- vanadium aluminium carbide MAX phase: DFT-PBE cell length a 2.906 Å, cell length c 13.13 Å, density 4.871 g cm⁻³, mean NN distance 2.197 Å, shortest interatomic distance d_min 2.015 Å [experiment: a = 2.916, c = 13.13 Å, density 4.81 g/cm³ (polycrystal)]
- germanium(IV) selenide in I4̄2d, tetragonal, P_Se, substituted fraction x = 1/16: DFT-PBE cell length a 5.975 Å, cell length c 9.723 Å, average bond length at the dopant site (2 nearest neighbors) 2.353 Å, change in cell volume per atom -1.818 %
- dimanganese phosphide in P6̄2m, hexagonal: DFT-PBEsol cell length a 5.997 Å, cell length c 3.215 Å, density 7.008 g cm⁻³, mean NN distance 2.292 Å, shortest interatomic distance d_min 2.223 Å [experiment: a = 6.081, c = 3.46 Å (Fe2P type, Mn-rich limit), density 6.32 g/cm³ (Fe2P type)]
- Ge1 Si7 Ti8 in P2/m, monoclinic: DFT-PBE cell length a 4.240 Å, length of lattice vector b 7.313 Å, cell length c 7.638 Å
- distrontium silicide in Pnma, orthorhombic, P_Si, 25% P doping: DFT-PBEsol cell length a 7.958 Å, length of lattice vector b 5.039 Å, cell length c 9.473 Å, average bond length at the dopant site (9 nearest neighbors) 3.356 Å, change in cell volume per atom -1.425 %
- Co1 Ni4 Si10 in Immm, orthorhombic, Ag_Ni (site 2 of 2), substituted fraction x = 1/8: DFT-PBE cell length a 3.872 Å, length of lattice vector b 5.493 Å, cell length c 19.39 Å, average bond length at the dopant site (8 nearest neighbors) 2.537 Å, change in cell volume per atom 3.931 %
- CoNiB2 in Amm2: DFT-PBE cell length a 2.989 Å, length of lattice vector b 2.922 Å, cell length c 7.270 Å
- Cs2 Hg3 S4 in Ibam, orthorhombic, Ba_Cs, 12.5% Ba doping: DFT-PBEsol cell length a 6.297 Å, cell length c 14.10 Å, average bond length at the dopant site (6 nearest neighbors) 3.260 Å, change in cell volume per atom -0.983 %
- Hf1 Si2 Ti1 in Pmc2₁, orthorhombic, Ta_Ti, 12.5% Ta doping: DFT-PBE cell length a 3.720 Å, length of lattice vector b 5.145 Å, cell length c 6.743 Å, average bond length at the dopant site (7 nearest neighbors) 2.714 Å, change in cell volume per atom -0.018 %
- Ga1 In3 O6 in R3, rhombohedral, Si_Ga, substituted fraction x = 1/4: DFT-PBE cell length a 5.447 Å, cell length c 14.43 Å, average bond length at the dopant site (6 nearest neighbors) 1.867 Å, change in cell volume per atom -0.427 %
- w-boron nitride in P6₃mc, hexagonal, C_N, substituted fraction x = 1/18: DFT-PBE cell length a 2.560 Å, cell length c 4.240 Å, average bond length at the dopant site (4 nearest neighbors) 1.585 Å, change in cell volume per atom 0.802 %
- R-niobia: DFT-PBEsol cell length a 12.87 Å, length of lattice vector b 3.818 Å, cell length c 3.949 Å
- Fe1 Ni1 in C2/m, monoclinic: DFT-PBEsol cell length a 8.198 Å, length of lattice vector b 2.477 Å, cell length c 4.322 Å, density 8.803 g cm⁻³, mean NN distance 2.425 Å, conventional unit cell angle β 100.1 ° [experiment: Fe1 Ni1 (tetrataenite, P4/mmm): density 8.275 g/cm³ (calculated from cell)]
- Al2 In1 N4 Y1 in P4̄2m, tetragonal, C_N, 12.5% C doping: DFT-PBEsol cell length a 4.703 Å, cell length c 4.878 Å, average bond length at the dopant site (4 nearest neighbors) 2.115 Å, change in cell volume per atom 1.436 %
- Ag2 Br1 Cl1 in P3m1, trigonal, Ni_Ag (next to 1 Br and 3 Cl), substituted fraction x = 1/18: DFT-PBEsol cell length a 4.238 Å, cell length c 6.839 Å, average bond length at the dopant site (4 nearest neighbors) 2.314 Å, change in cell volume per atom -1.924 %
- Al2 As1 P1 in R3m, rhombohedral, -1.2% biaxial strain in the (0001) plane ({111} of the parent cubic lattice): DFT-PBEsol cell length a 3.894 Å, cell length c 19.43 Å
- spinel MgGa2O4 in Fd-3m, In substituting for Mg, 1 in 4: DFT (LDA) cell length a 8.363 Å, average bond length at the dopant site (4 nearest neighbors) 2.072 Å, change in cell volume per atom 3.756 %
- Ge3 Si2 Sn1 in P3m1, trigonal: DFT (r2SCAN) cell length a 4.044 Å, cell length c 20.09 Å
- iridium(IV) oxide in P4₂/mnm, tetragonal: DFT-PBEsol cell length a 4.479 Å, cell length c 3.156 Å, density 11.76 g cm⁻³, mean NN distance 1.955 Å, shortest interatomic distance d_min 1.955 Å [experiment: a = 4.49, c = 3.14 Å (rutile), density 11.7 g/cm³ (tetragonal, 298 K)]
- N1 Ni3 Ru1 in C2/m, monoclinic: DFT-PBE cell length a 8.548 Å, length of lattice vector b 5.928 Å, cell length c 4.281 Å, density 8.937 g cm⁻³, mean NN distance 1.907 Å, conventional unit cell angle β 94.07 °
- C1 N1 Ti1 W1 in P3m1, trigonal, Zr_Ti, 11.1% Zr doping: DFT-PBEsol cell length a 2.898 Å, cell length c 5.585 Å, average bond length at the dopant site (6 nearest neighbors) 2.247 Å, change in cell volume per atom 1.280 %
- Sb4Se3Te3 in C2/m: rev-vdW-DF2 cell length a 19.81 Å, length of lattice vector b 4.189 Å, cell length c 7.258 Å, density 6.143 g cm⁻³, mean NN distance 2.914 Å, conventional unit cell angle β 96.62 °
- Ge1 N4 Si2 in Pm, monoclinic, Al_Si (site 3 of 4), substituted fraction x = 1/8: DFT-PBE cell length a 7.838 Å, length of lattice vector b 2.998 Å, cell length c 7.878 Å, average bond length at the dopant site (4 nearest neighbors) 1.857 Å, change in cell volume per atom 1.697 %
- digallium pentatelluride in I4/m, tetragonal: DFT-PBEsol cell length a 7.874 Å, cell length c 6.811 Å, density 6.115 g cm⁻³, mean NN distance 2.702 Å, average nearest-neighbor distance around Ga (CN = 4) 2.650 Å [experiment: a = 7.913, c = 6.848 Å (X-ray diffraction), density 5.85 g/cm³ (tetragonal)]
- Ga5 In1 N6 in P3m1, trigonal, Pb_Ga (site 1 of 5), substituted fraction x = 1/15: DFT (r2SCAN) cell length a 3.276 Å, cell length c 16.04 Å, average bond length at the dopant site (4 nearest neighbors) 2.276 Å, change in cell volume per atom 3.210 %
- Ge1 N4 Si1 Sn1 in P2₁/m, monoclinic, B_Ge, 16.7% B doping: DFT (r2SCAN) cell length a 8.024 Å, length of lattice vector b 3.088 Å, cell length c 8.136 Å, average bond length at the dopant site (4 nearest neighbors) 1.615 Å, change in cell volume per atom -2.510 %
- GaAlP2 in Pmc21, C substituting for P (site 1 of 2), 1 in 16: DFT-PBEsol cell length a 3.795 Å, length of lattice vector b 6.587 Å, cell length c 6.284 Å, average bond length at the dopant site (4 nearest neighbors) 1.997 Å, change in cell volume per atom -3.260 %
- Cd3 Te4 Zn1 in P4̄3m, cubic: DFT-PBEsol cell length a 6.385 Å, density 5.824 g cm⁻³, mean NN distance 2.708 Å, average nearest-neighbor distance around Te (CN = 4) 2.766 Å
- beta-NaFeO2-type zinc germanium dinitride: DFT-PBEsol cell length a 5.447 Å, length of lattice vector b 6.412 Å, cell length c 5.189 Å, density 6.085 g cm⁻³, mean NN distance 1.899 Å, shortest interatomic distance d_min 1.856 Å [experiment: a = 6.44, b = 5.467, c = 5.191 Å (ordered orthorhombic, wurtzite-derived, Pna21 setting, x-ray diffraction, on the paper's own axes)]
- Mg3 O5 Zn2 in R3̄m, rhombohedral: DFT-PBEsol cell length a 3.001 Å, cell length c 36.55 Å
- Y2CoAgBi2 in R3m, Hf substituting for Y (next to 1 Co), 1 in 8: DFT-PBEsol cell length a 4.629 Å, cell length c 22.64 Å, mean separation between the doped site and its nearest neighbour (NN) 2.348 Å, change in cell volume per atom -0.828 %
- calcite-type strontium carbonate, Cd_Sr, substituted fraction x = 1/8: DFT (r2SCAN) cell length a 5.157 Å, cell length c 18.21 Å, average bond length at the dopant site (6 nearest neighbors) 2.351 Å, change in cell volume per atom -3.350 %